Calculated properties

According to LAK, IrMn (space group P4/mmm, no. 123) (uniaxial strain ε = -3% along [110]) has a theoretical band gap of 0.0 eV.

According to r²SCAN, ordered Si₀.₂₅Ge₀.₇₅O₂ (space group C2, no. 5) (uniaxial strain ε = +3% along [100]) has a theoretical band gap of 4.6 eV.

According to HSE06@PBE, monoclinic HfO2 (space group P21/c) (+2% uniaxial strain along [010], other dimensions held) has a theoretical band gap of 5.8 eV. When unstrained HfO2 (monoclinic, P21/c) is measured, the band gap is 5.7 eV.

According to GGA-PBEsol, Li2HfO3 (space group Immm) has a theoretical band gap of 4.0 eV.

At the revTPSS level, Sc₃InYN₅ (space group R3m, no. 160) shows a theoretical band gap of 0.5 eV.

At the r²SCAN+rVV10 level, Zn₂BiNbN₄ (space group Pm, no. 6) (biaxial ε∥ = +1.5%, (010) plane) shows a theoretical band gap of 1.1 eV.

At the RPBE level, WAl₃ (space group I4/mmm, no. 139) shows a theoretical band gap of 0.0 eV.

At the GGA-PBEsol level, HgSnCO (space group R3m, no. 160) (under +5.4% shear between [11̄00] and [0001]) shows a theoretical band gap of 0.0 eV.

At the GGA-PBE level, Ta₃Nb₃CN₅ (space group Cm, no. 8) (+1.6% (001) biaxial strain, out-of-plane dimension fixed) shows a theoretical band gap of 0.0 eV.

According to HSE06@PBE, SnGeO4 (space group P21/c) has a theoretical band gap of 2.5 eV.

According to WC, zincblende Si₀.₅Ge₀.₅ (space group F4̄3m, no. 216) has a theoretical band gap of 0.6 eV. In experiments on Si0.5Ge0.5 (alloy, amorphous), the optical gap is 1.43 eV (film, hydrogenated a-Si,Ge:H, about 50 at.% Ge, magnetron sputtered, Tauc plot).

At the GGA-PBEsol level, In₂Se (space group I4/mmm, no. 139) (lattice parameters set to Ag₂Se values) shows a theoretical band gap of 0.0 eV.

At the r²SCAN level, Mg₃InGaO₆ (space group R3m, no. 160) (uniaxial strain ε = -3% along [0001]) shows a theoretical band gap of 2.6 eV.

At the r²SCAN level, an isolated sheet of ordered VS₁.₅Se₀.₅ (biaxial strain ε∥ = +2%) shows a theoretical band gap of 0.4 eV.

At the r²SCAN level, PdCrO2 (space group C2/m) (-1.5% uniaxial strain along [010]) shows a theoretical band gap of 0.0 eV. In the lab, unstrained PdCrO2 (R-3m) shows a band gap of 0 eV (a metal, no gap).

At the r²SCAN level, ordered PtSb₀.₅As₀.₅ (space group P6̄m2, no. 187) shows a theoretical band gap of 0.0 eV.

At the vdW-DF-cx level, ordered ZnS₀.₅Te₀.₅ (space group R3m, no. 160) shows a theoretical band gap of 0.3 eV. In the lab, ZnS0.5Te0.5 (alloy) shows a band gap of 2.36 eV.

At the HSE06@PBE level, Ge₂SiN₄ (space group Pm, no. 6) (under +1.2% shear between [001] and [010]) shows a theoretical band gap of 4.4 eV.

At the PBE+U level, BaSrTi2O6 (space group R3m) (+2% biaxial strain in the (0001) plane) shows a theoretical band gap of 2.6 eV. In the lab, BaSrTi2O6 (alloy, Pm-3m) shows a band gap of 3.46 eV (film, optical absorption edge).

According to HSE06@PBE, w-BN (space group P63mc) (-2% uniaxial strain along [11-20]) has a theoretical band gap of 6.4 eV. Measurements on unstrained BN (hexagonal, P63/mmc) find a band gap of 6.4 eV (approximate).

According to GGA-PBEsol, Mg5ZnO6 (space group Cmmm) has a theoretical band gap of 2.7 eV.

At the HSE level, RbSn₂AsBr₂ (space group P6̄m2, no. 187) (remark: doubtful: the step to a band edge, which was taken from another method's bands, may not hold here) shows a theoretical band gap of 0.0 eV.

At the HSE06@PBE level, GaAlO₃ (space group R32, no. 155) (biaxial ε∥ = -1%, (0001) plane) shows a theoretical band gap of 6.0 eV. As measured, GaAlO3 (alloy, R-3c) has a band gap of 6.45 eV (film, XPS energy-loss onset).

According to r²SCAN, In6Se7 (space group P21/m) has a theoretical band gap of 0.2 eV. Measurements on it find a band gap of 0.77 eV (20 K, microtransmittance).

At the HSE06@PBE level, Li₈SiGeO₈ (space group Amm2, no. 38) (uniaxial strain ε = +1.6% along [010]) shows a theoretical band gap of 6.4 eV.

According to GGA-PBEsol, rock-salt SnP (space group Fm-3m) (-1.5% uniaxial strain along [001]) has a theoretical band gap of 0.0 eV.

According to GGA-PBEsol, ordered Hf₀.₅Zr₀.₅O₂ (space group P4̄m2, no. 115) (uniaxial strain ε = +3% along [001]) has a theoretical band gap of 4.3 eV.

At the PBE+D3(BJ) level, WTi3S3Se5 (space group Pm) (+1.5% biaxial strain in the (001) plane) shows a theoretical band gap of 0.0 eV.

According to rev-vdW-DF2, AgAlTe₂ (space group I4̄2d, no. 122) has a theoretical band gap of 1.0 eV. Experiment gives it a band gap of 2.3 eV.

According to r²SCAN+SOC, Zr₂Nb₃N₅ (space group R3̄m, no. 166) has a theoretical band gap of 0.0 eV.

At the DFT-LDA level, ordered Cd₀.₅Hg₀.₅Te (space group P3m1, no. 156) (biaxial ε∥ = +2%, (0001) plane) shows a theoretical band gap of 0.0 eV.

According to r²SCAN, rock-salt CaO (space group Fm-3m) (at 3 GPa) has a theoretical band gap of 4.2 eV. When CaO (Fm-3m) at ambient pressure is measured, the band gap is 7.0 eV.